Hg$_7$Se$_6$Te (No. 160), at a pressure of 1.5 GPa by MACE-MPA-0+D3(BJ) (machine-learned potential) => volume 29.6 Å³ per atom
Mo2SbTe3 (P-3m1) by r2SCAN+rVV10 => volume 24.2 Å³ per atom
V4CrCo3 (P4/mmm) by PET-OMat-S (machine-learned potential) => elastic constant C44 78.65 GPa, Poisson's ratio (Hill average) 0.341, longitudinal speed of sound in a polycrystal 6.287 km/s, transverse speed of sound in a polycrystal 3.087 km/s, elastic Debye temperature 448.6 K
MnPd (P4/mmm) by DFT (LDA) => volume 13.3 Å³ per atom [lab value: volume = 14.84 Å³/atom (diffraction)]